Simulation summary

At the SevenNet-0 (machine-learned potential) level, Ga₃Hg (space group P6₃/mmc) (remark: doubtful: it relaxed to a cell whose proportions differ from the given one's by over 8%) shows a ΔEf of 0.07 eV atom⁻¹. According to vdW-DF2, MgBa₂B₆O₁₂ (space group R3̄) has a calculated smallest direct gap of 5.563 eV. At the PET-OMAD-S (machine-learned potential) level, indium monoantimonide (space group Pmmn) (uniaxially strained by -3% along [010]) (remark: doubtful) shows a strain energy per atom of 4.072 meV per atom and an applied uniaxial stress (σ > 0 for tension) of -0.013 GPa. According to r2SCAN, Co₃IrSi₄ (space group R3) (biaxially strained by -3% in the (0001) plane, cell otherwise fixed) has a calculated band gap Eg of 0.00 eV. At the revTPSS level, Ti₃Hf₃N₄ (space group R32) (at 16 GPa) shows a calculated band gap Eg of 0.00 eV. According to PBE, AlIn₅N₆ (space group P3m1) (under biaxial strain of -0.75% in the (0001) plane) has a cell volume per atom of 14.9 Å³ per atom. According to PBE, FeCu₃Si₄ (space group R3) has a cell volume per atom of 12.5 Å³ per atom. According to GW (G0W0 from PBE), Mg3S2Se (space group P-3m1) (+1% biaxial strain in the (11-20) plane) has a calculated band gap Eg of 3.12 eV. At the HSE06@PBE level, a sheet of SnSiS₂Se₂ (+2.4% in-plane biaxial strain) shows a calculated band gap Eg of 0.93 eV. At the PET-OMat-S (machine-learned potential) level, AgAu5AlSn (space group R3m) (remark: without LO-TO splitting) shows a top zone-centre optical mode of 184 1/cm. According to r2SCAN, Ru₇IrGe₂Si₆ (space group Pm) has a near-Fermi-level density of states (DOS, window half-width ≈ 0.4 eV) of 0.528 states/eV per atom. At the HSE06@PBE level, a sheet of MoWTe₄ (-2.4% in-plane biaxial strain) shows a calculated band gap Eg of 1.57 eV. According to r2SCAN, Ga₂In₂SeTe₃ (space group Pmm2) has a cell volume per atom of 26.7 Å³ per atom. According to PBEsol, NiSi2 (space group Fm-3m) (-1% biaxial strain in the (001) plane) has a cell volume per atom of 13.0 Å³ per atom. In experiments on unstrained NiSi2 (Fm-3m), the volume is 13.17 Å³/atom (diffraction). According to SevenNet-0 (machine-learned potential), CuCo (space group Pm3̄m) has a B0 of 186 GPa. According to SevenNet-l3i5 (machine-learned potential), MgZrRuZn (space group F-43m) has a lowest ω_opt(Γ) (< 0 if imaginary) of 89.63 1/cm. At the LDA level, CdI2-type stannic selenide (at 2 GPa) shows a lowest ω_opt(Γ) (< 0 if imaginary) of 139.5 1/cm. At the PBE level, Cu₃TeS₃Cl (space group R3m) (remark: doubtful) shows a directionally averaged hole effective mass (harmonic mean) of 0.937 mₑ. According to PBEsol, ZnTe (space group F-43m) (remark: doubtful) has a mean high-frequency relative permittivity of 9.154 and a long-wavelength refractive index n∞ averaged over polarisation directions of 3.026. Experiment gives it an electronic permittivity of 7.3 (cubic, 300 K) and a refractive index of 3.06 (cubic, point group -43m, single crystal, at 589 nm). According to PET-OMat-S (machine-learned potential), Cs2Cu2Br5I (space group Fmm2) has a lowest ω_opt(Γ) (< 0 if imaginary) of 19.50 1/cm. According to LAK, SnRuBa₂O₆ (space group P4/mmm) has a magnetization M of 0.22 μB per atom. According to PBE, disodium peroxide (space group Immm) (under biaxial strain of -3.6% in the (010) plane) has a cell volume per atom of 13.0 Å³ per atom. Experiment gives unstrained NaO (P-62m) a volume of 12.48 Å³/atom (diffraction). According to PBE+D3(BJ), Pt₂SnS₆ (space group P3̄1m) (under biaxial strain of -2% in the (0001) plane) (remark: doubtful) has a mean high-frequency relative permittivity of 10.41 and a long-wavelength refractive index n∞ averaged over polarisation directions of 3.227. At the r2SCAN level, iron platinum (space group Pm3̄m) (using the FeCo cell parameters) shows a magnetization M of 1.68 μB per atom. In the lab, unstrained FePt (P4/mmm) shows a saturation moment per atom of 1.7 μB (magnetization). At the PET-OMat-S (machine-learned potential) level, SnPbSeTe (space group R3m) shows a cell volume per atom of 31.6 Å³ per atom. At the PBEsol level, NbTaP₂ (space group P6̄m2) (under biaxial strain of +2.25% in the (0001) plane) shows a length of lattice vector a of 3.363 Å, a lattice constant c of 6.534 Å, a ρ of 8.715 g/cm^3, a mean nearest-neighbor separation of 2.536 Å, a d_min(Nb–first shell) of 2.536 Å and a distance from Nb to its farthest first-shell neighbor of 2.536 Å. According to GFN1-xTB (tight binding), SnSi3C4 (space group Amm2) has a cell volume per atom of 11.7 Å³ per atom. At the MS2 level, TiSi₃O₈ (space group C2) shows a calculated band gap Eg of 4.88 eV. At the GW (G0W0 from PBE) level, wurtzite ZnO (space group P63mc) (+5.4% shear strain between [0001] and [11-20]) shows a calculated smallest direct gap of 1.577 eV. As measured, unstrained ZnO (P63mc) has a band gap of 3.37 eV (300 K). According to r2SCAN, YMg₂CP (space group P4mm) has a cell volume per atom of 18.3 Å³ per atom. According to PET-OMat-S (machine-learned potential), Sn₂AuNi₅ (space group Amm2) (remark: without LO-TO splitting) has a top zone-centre optical mode of 235 1/cm. At the HSE06@PBE level, a sheet of boron antimonide shows an ionization potential of 4.62 eV.